Simulation summary

## cubic MgO in Fm-3m, (1 1 0) surface plane, 6.0 Å film
PBE results
valence band maximum below the vacuum level: 4.43 eV
measured: MgO (Fm-3m): ionisation energy = 6.7 eV (MIES)

## rhombohedral ordered Ga0.5Al0.5P in R3m, (11-20) surface plane, 9.6 Å film
HSEsol results
valence band maximum below the vacuum level: 6.03 eV

## AlBN2, (11-20) slab, about 8 Å thick ({110} on the underlying cubic axes), with As for the outermost Al
PBE results
valence band maximum below the vacuum level: 5.85 eV

## AlN, 2D form
TPSS results
valence band maximum below the vacuum level: 5.33 eV

## trigonal MgCdAsCl in P3m1, (11-20) surface plane, 6.6 Å film
r²SCAN results
valence band maximum below the vacuum level: 5.23 eV

## MgZnO2 in P4/mmm, (110) surface, 8.5 Å film
HSE03 results
valence band maximum below the vacuum level: 5.40 eV

## GeBi2Te4, 2D form, under +1% of biaxial strain in its plane
PBE results
remark: doubtful
valence band maximum below the vacuum level: 5.23 eV

## orthorhombic GaAl2P2As in Imm2, (0 1 0) surface plane, 5.9 Å film
HSE06@PBE results
valence band maximum below the vacuum level: 5.68 eV

## ferroelectric orthorhombic HfO2, (1 0 0) surface plane, 5.3 Å film
PBE results
valence band maximum below the vacuum level: 7.24 eV

## rhombohedral ZrNBr in R-3m, 2D form, 1 layer
LDA results
valence band maximum below the vacuum level: 6.52 eV

## chalcopyrite CdGeAs2, (1 1 0) surface plane, 4.3 Å film
r²SCAN results
valence band maximum below the vacuum level: 5.54 eV

## orthorhombic ordered ZnSe0.6Te0.4 in Imm2, (1 0 0) surface plane, 4.1 Å film
HSE06@PBE results
valence band maximum below the vacuum level: 6.22 eV

## monoclinic ordered W0.5Mo0.5S2 in Pm, 2D form, 1 layer
PBE+D3(BJ) results
valence band maximum below the vacuum level: 5.81 eV

## trigonal ordered Ge0.75Si0.25 in P3m1, (11-20) surface plane, 11.9 Å film, hydrogen-capped
LAK results
valence band maximum below the vacuum level: 4.62 eV

## Sr2NF, (11-20) film, about 8 Å thick ({110} on the underlying cubic axes), with Cl for the outermost F
HSE06 results
valence band maximum below the vacuum level: 2.93 eV

## 1T-PtSSe, 2D form, 1 layer
LDA results
remark: doubtful
valence band maximum below the vacuum level: 6.51 eV

## lautite (CuAsS), (1 0 0) surface plane, 5.7 Å film
r²SCAN results
valence band maximum below the vacuum level: 4.58 eV

## orthorhombic Sr2Ca2Bi2O in Imm2, (1 0 0) surface plane, 4.8 Å film
HSE06 results
valence band maximum below the vacuum level: 2.81 eV

## monoclinic ordered InSe0.5S0.5 in Pm, 2D form, 1 layer
LDA results
valence band maximum below the vacuum level: 6.33 eV

## tetragonal YTaO4 in I-4m2, (1 0 0) surface plane, 4.0 Å film
PBE results
valence band maximum below the vacuum level: 7.00 eV

## orthorhombic ordered Hf0.5Zr0.5O2 in Pmmn, (1 0 0) surface plane, 5.4 Å film
rev-vdW-DF2 results
valence band maximum below the vacuum level: 4.96 eV

## SnGeNBr, 2D form
PBE results
valence band maximum below the vacuum level: 5.31 eV

## ordered GeSe0.5S0.5, 2D form
PBE results
valence band maximum below the vacuum level: 4.67 eV

## AlBP2, 2D form
HSE06@PBE results
valence band maximum below the vacuum level: 5.63 eV

## monoclinic ordered In0.5Ga0.5P0.5As0.5 in Cm, (0 1 0) surface plane, 8.3 Å film
PBE results
valence band maximum below the vacuum level: 5.07 eV

## WS2, 2D form
PBE+SOC results
valence band maximum below the vacuum level: 5.46 eV

## 6R-PbI2, 2D form, 2 layers
rev-vdW-DF2 results
valence band maximum below the vacuum level: 6.41 eV

## zinc-blende ZnS in F-43m, (1 1 0) surface plane, 3.8 Å film
HSE06@PBE results
valence band maximum below the vacuum level: 6.91 eV
measured: ionisation energy = 7.5 eV ((110) face, photoemission)

## Ge2Si3C3Sn2 in R3m, (11-20) surface, 3.6 Å film
PBE results
valence band maximum below the vacuum level: 4.79 eV

## monoclinic GeSSe in P2/m, 2D form, 2 layers
r²SCAN results
valence band maximum below the vacuum level: 5.94 eV

## trigonal BeZn2S3 in P3m1, (11-20) surface plane, 7.3 Å film
LDA results
valence band maximum below the vacuum level: 6.41 eV

## tetragonal InGa2PAs2 in I-4m2, (1 0 0) surface plane, 8.1 Å film
PBEsol results
valence band maximum below the vacuum level: 4.90 eV